According to GGA-PBEsol, ScAlTa2O8 (Cmmm, #65) has an energy of formation of -3.08 eV per atom.
According to vdW-DF3-opt2, TaPO5 (P4/nmm, #129) has a calculated band gap of 3.68 eV.
At the PET-OMat-S (machine-learned potential) level, ZnNi2Ga (P4/mmm, #123) shows a shear modulus (Hill average) of 53.76 GPa, a Young's modulus (Hill average) of 144.3 GPa, an elastic constant C11 of 225.9 GPa, an elastic constant C12 of 89.52 GPa, an elastic constant C13 of 141.8 GPa and an elastic constant C33 of 172.4 GPa.
According to HISS, La6Al2O (Fm-3m, #225) (+1.5% [110] uniaxial strain) has a density of states within about 0.2 eV of the Fermi level of 0.707 states/eV per atom, an energy relative to the unstrained cell of 1.368 meV/atom and a uniaxial stress, positive in tension of 1.000 GPa.
At the DD-RSH-CAM level, 3R-MoSSe (R3m, #160) (P = 2 GPa) shows a calculated band gap of 1.15 eV. Measurements on MoSSe (P3m1) find an optical gap of 1.68 eV (film, 1 layer, photoluminescence).
According to rSCAN, β-YAl3 has a density of states within about 0.4 eV of the Fermi level of 0.321 states/eV per atom.
At the DFT-LDA level, Ba2AlGeP (P21/m, #11) (remark: doubtful: it includes the strain energy of another functional's geometry) shows an energy of formation of -0.81 eV per atom.
According to r²SCAN, AgZnAsO4 (I-4, #82) has an energy of formation of -1.22 eV per atom.